First-principles data

crystal  space group  system  lab value  method  remark  result
Pd₃Pt₃Ge₈  P2/m  -  -  MACE-MPA-0 (machine-learned potential)  -  transverse speed of sound in a polycrystal 1.462 km/s; elastic Debye temperature 188.7 K
Ag₂HgGeTeS₃  P1  -  -  HSE06 hybrid DFT  doubtful: it includes the strain energy of another functional's geometry  energy of mixing from Ag2HgGeTe4 and Ag2HgGeS4 in the I-4 structure 20.95 meV/atom
Al2Cu  P21/m  (010) surface, 5.6 Å film  -  BEEF-vdW  doubtful: it includes the strain energy of another functional's geometry  surface energy 1.12 J/m²
Sr₂Pd₃ZnSi₄  C222  palladium-site nickel (4-fold site), substituted fraction x = 1/9  -  r2SCAN+rVV10  doubtful: it includes the strain energy of another functional's geometry  substitution energy 0.74 eV
ZrNi₂Si₂(100)  P4/nmm  film 7.6 angstroms in thickness  -  HSE06 hybrid DFT  doubtful: it includes the strain energy of another functional's geometry  surface energy 2.07 J/m²
MnPt₄Ni₅  P4/m  -  -  SevenNet-l3i5 (machine-learned potential)  without LO-TO splitting  highest zone-center phonon 228 cm⁻¹
Ir₅Pt(010)  Cmmm  film 5.8 angstroms in thickness  -  r2SCAN meta-GGA  -  mean distance to the nearest neighbour 2.680 Å; distance between the film's outermost nuclei 3.724 Å; shortest distance between two atoms 2.680 Å
Rb₂CdF₂Cl₂(100)  I4/mmm  film 6.9 angstroms in thickness  -  DFT (PBEsol)  -  ionization energy 5.88 eV
InAl₃P₂As₂  Amm2  neutral aluminum vacancy (site 1 of 2), calculated in a cell of 32 atoms  -  MVS  -  net spin moment of the cell 1 μB; largest spin moment on one atom 0.171 μB
Ti₃V₂N₄(001)  C2/m  film 12.4 angstroms in thickness  -  DFT-LDA  -  work function 4.04 eV
Gd₂OS₂(010)  P2₁/c  film 10.4 angstroms in thickness  -  HISS  -  computed band gap 3.41 eV
TlCNS  Pbcm  (010) surface, 13.3 Å film  -  r2SCAN meta-GGA  -  electron affinity 3.47 eV
ZrNb2N  P4/nmm  -  -  HISS  -  density of states within about 0.2 eV of the Fermi level 0.526 states/eV per atom
Ru2Co3  -  (001) film, about 13 Å thick ({110} on the underlying cubic axes), with Cu for the outermost Ru  -  HSE06 hybrid DFT  -  density of states within about 0.2 eV of the Fermi level 0.356 states/eV per atom; spin polarisation near the Fermi level -18.84 %; largest spin moment on one atom 2.118 μB
CaMg₂S₃(010)  Immm  film 8.1 angstroms in thickness  -  r2SCAN meta-GGA  -  ionization energy 5.45 eV
Ag₅Cu₃(112̄0)  R3m  film 5.6 angstroms in thickness  -  r2SCAN meta-GGA  -  mean distance to the nearest neighbour 2.586 Å; distance between the film's outermost nuclei 4.351 Å; shortest distance between two atoms 2.402 Å
D03 Fe₃Ge  -  iron-site copper (next to 8 Fe), Cu doping level: 4.17%  -  r2SCAN meta-GGA  -  density of states within about 0.4 eV of the Fermi level 0.754 states/eV per atom; spin polarisation near the Fermi level -51.15 %; net spin moment of the cell 55.57 μB; largest spin moment on one atom 2.760 μB
Ti₂RhNiSb₂  R3m  -  -  DFT (PBEsol)  -  density of states within about 0.4 eV of the Fermi level 0.932 states/eV per atom
Nb₂CrFe₃(101̄0)  P6₃/mmc  film 12.5 angstroms in thickness  -  r2SCAN meta-GGA  doubtful  density of states within about 0.2 eV of the Fermi level 0.924 states/eV per atom; spin polarisation near the Fermi level -6.70 %; largest spin moment on one atom 2.876 μB
alpha-Cr(311)  -  film 3.8 angstroms in thickness  -  HLE17  doubtful: the run may have ended in a false, metastable or unconverged electronic or spin state  magnetic moment 4.85 μB per atom
Nb5Ga3  I4/mcm  -  volume = 16.78 Å³/atom (diffraction)  PET-OMAD-S (machine-learned potential)  -  volume 16.5 Å³ per atom
anti-ReO3 Cu₃N  -  copper-site antimony, substituted fraction x = 1/24  -  optB86b-vdW  -  computed gap between filled and empty levels 0.000 eV
TiAu₂Al(110)  P4/mmm  film 4.3 angstroms in thickness  -  r2SCAN meta-GGA  -  work function 4.43 eV
1T-VBr₂  -  nanosheet, 4L  -  MS0  not the ground state  largest spin moment on one atom 2.681 μB